First-principles data

Calculations on AuCuSn2 (P-6m2) (-3% uniaxial strain along [1-100]) with PBEsol yield a volume of 20.2 Å³ per atom.
With PBE, we obtain for ordered Sn$_{2}$Ge$_{0.5}$Si$_{0.5}$O$_{4}$ (No. 156) a volume of 16.7 Å³ per atom.
When IrSi (Pnma) is measured, the volume is 13.99 Å³/atom (diffraction). With PBEsol, we obtain for IrSi (No. 186) a volume of 18.7 Å³ per atom.
In the lab, unstrained CSi (P63mc) shows a volume of 10.34 Å³/atom (diffraction). With MEAM (force field), we obtain for 2H-CSi (-2% biaxial strain in the (11-20) plane) a volume of 10.0 Å³ per atom.
With r2SCAN, we obtain for AgGaSSe (No. 24) a lattice constant a of 5.758 Å, a lattice constant b of 5.981 Å, a lattice constant c of 10.71 Å, a density of 5.197 g/cm³, a mean distance to the nearest neighbour of 2.389 Å and a shortest distance from S to its first shell of neighbours of 2.301 Å.
Calculations on SrPbTi2O6 (P4mm) (P4mm order with 67% unlike pairs) with PBEsol yield a density of 6.679 g/cm³ and a mean distance to the nearest neighbour of 2.032 Å.
With PBEsol, we obtain for WNbTiHfN4 (P2/m) a density of 11.28 g/cm³, a mean distance to the nearest neighbour of 2.155 Å, a lattice constant a of 5.306 Å, a lattice constant b of 3.075 Å, a lattice constant c of 5.346 Å and a β of the conventional cell of 109.4 °.
With WC, we obtain for zinc blende MgTe a bulk modulus of 36 GPa.
Calculations on ordered Si$_{0.75}$Ge$_{0.25}$O$_{2}$ (No. 148) with PET-OMAD-S+D3(BJ) (machine-learned potential) yield an elastic constant C44 of 236.9 GPa, a Poisson's ratio (Hill average) of 0.226, a longitudinal speed of sound in a polycrystal of 10.64 km/s, a transverse speed of sound in a polycrystal of 6.333 km/s and an elastic Debye temperature of 1062 K.
With GFN1-xTB (tight binding), we obtain for rock salt AgCl (No. 225) (+3% biaxial strain in the (110) plane) an energy relative to the unstrained cell of 5.546 meV/atom and a mean in-plane stress, positive in tension of 1.339 GPa.
Calculations on HfN$_{6}$Nb$_{4}$Ta (No. 6) (-3.6% uniaxial strain along [010], other dimensions held) with PBEsol (remark: doubtful: it relaxed to a cell whose proportions differ from the given one's by over 8%) yield a density of states within about 0.4 eV of the Fermi level of 0.271 states/eV per atom, an energy relative to the unstrained cell of 28.76 meV/atom and a uniaxial stress, positive in tension of -24.86 GPa.
In experiments on unstrained AgBr (Fm-3m), the hole mass is 0.79 m_e (single crystal, polaron mass; one of two values from band anisotropy, cyclotron resonance). With PBEsol, we obtain for rock salt AgBr (No. 225) (+0.5% biaxial strain in the (111) plane) (remark: doubtful) a hole mass (harmonic mean over directions) of 0.498 m_e.
With PBE, we obtain for Ge$_{2}$Ni$_{3}$RuSi$_{2}$ (No. 6) a density of states within about 0.2 eV of the Fermi level of 0.267 states/eV per atom.
Calculations on Mg$_{2}$Pt (No. 225) with PBE yield a volume of 20.6 Å³ per atom.
Calculations on ordered In$_{0.5}$Ga$_{0.5}$S$_{0.5}$Se$_{0.5}$ (No. 6) (+0.75% uniaxial strain along [100]) with PBE0@PBE yield a computed band gap of 2.04 eV.
Calculations on Al$_{2}$NP (No. 160) (+1.5% biaxial strain in the (0001) plane) with revPBE yield a lowest optical phonon at the zone centre (negative if imaginary) of 153.1 cm⁻¹.
With r2SCAN+rVV10, we obtain for an isolated sheet of S$_{2}$Zr (+1% uniaxial strain along a shortest lattice vector) an ionization energy of 6.81 eV.
With PBEsol, we obtain for C$_{8}$Hf$_{4}$W$_{3}$Zr (No. 8) a lattice constant a of 20.83 Å, a lattice constant b of 3.185 Å, a lattice constant c of 5.543 Å, a density of 13.18 g/cm³, a mean distance to the nearest neighbour of 2.210 Å and a β of the conventional cell of 95.37 °.
Calculations on CdI2-type HfS$_{2}$ (-1% biaxial strain in the (0001) plane) with r2SCAN yield a computed smallest direct gap of 1.920 eV.
With WC, we obtain for an isolated sheet of BiS$_{3}$Sb (remark: doubtful) an electron affinity of 5.27 eV.
With LDA, we obtain for Ga$_{3}$Tl$_{5}$ (No. 12) a volume of 24.4 Å³ per atom.
With RPBE, we obtain for CSi2N4 (P21/m) (+2% uniaxial strain along [010], other dimensions held) a computed smallest direct gap of 2.173 eV.
When Fe6Ge6Zr (P6/mmm) is measured, the volume is 13.59 Å³/atom (diffraction). With PBEsol, we obtain for Fe$_{6}$Ge$_{6}$Zr (No. 191) a volume of 13.0 Å³ per atom.
With SCAN, we obtain for InGaAl2O6 (R3) a computed smallest direct gap of 3.741 eV.
As measured, Al2Au (Fm-3m) at ambient pressure has a volume of 18.00 Å³/atom (diffraction). Calculations on purple plague (Al$_{2}$Au) (at 1.5 GPa) with PBEsol yield a volume of 17.8 Å³ per atom.
Calculations on HfZr2TiO8 (C222) (+3.6% biaxial strain in the (001) plane) with PBEsol yield a longest distance from O to its first shell of neighbours of 2.201 Å and a strain normal to the (001) plane of -4.454 %.
Calculations on ordered Hf$_{0.5}$Ti$_{0.5}$O$_{2}$ (No. 7) (+1% biaxial strain in the (001) plane) with GW (G₀W₀@PBEsol) yield a computed smallest direct gap of 4.710 eV.
With HSE06, we obtain for an isolated sheet of ordered W$_{0.5}$Mo$_{0.5}$SSe (+3.2% uniaxial strain along a shortest lattice vector, other dimensions held) an ionization energy of 5.95 eV.
With CHGNet 0.3.0 (machine-learned potential), we obtain for an isolated sheet of OZn a highest zone-centre vibration of the computed cell of 534.6 cm⁻¹.
Experimentally, unstrained NOTa (C2/m) has a volume of 13.51 Å³/atom (diffraction). With PBEsol, we obtain for NOTa (No. 12) (-0.8% uniaxial strain along [001]) a volume of 13.4 Å³ per atom.
Calculations on an isolated sheet of ordered GaSe$_{0.5}$S$_{0.5}$ with HSEsol yield an electron affinity of 3.52 eV.
With GFN1-xTB (tight binding), we obtain for ordered Sn$_{0.25}$Si$_{0.75}$C (No. 215) (-0.8% uniaxial strain along [111]) an energy relative to the unstrained cell of 0.833 meV/atom and a uniaxial stress, positive in tension of -2.877 GPa.